First-principles data

compound & symmetry & system & observed & functional & result \\
\hline
Si2CGe & P3m1 & +2% biaxial strain in the (0001) plane & - & PBEsol & cell parameter a 3.560 angstrom; lattice parameter c 5.904 angstrom; crystal density 3.607 g/cm^3; average nearest-neighbor distance 2.062 angstrom; smallest first-neighbour distance of germanium 2.145 angstrom; distance from germanium to the furthest atom in its first coordination sphere 2.145 angstrom \\
ZrGa2-type Al$_2$Ti & - & ε_[010] = +2%, uniaxial & Al2Ti (Cmmm): a = 3.959, b = 12.094, c = 4.032 Å (diffraction, on the paper's own axes); unstrained Al2Ti (I41/amd): density = 3.512 g/cm³ (X-ray density) & PBE & cell parameter a 3.920 angstrom; length of lattice vector b 12.40 angstrom; lattice parameter c 3.986 angstrom; crystal density 3.492 g/cm^3; average nearest-neighbor distance 2.748 angstrom; smallest first-neighbour distance of titanium 2.750 angstrom \\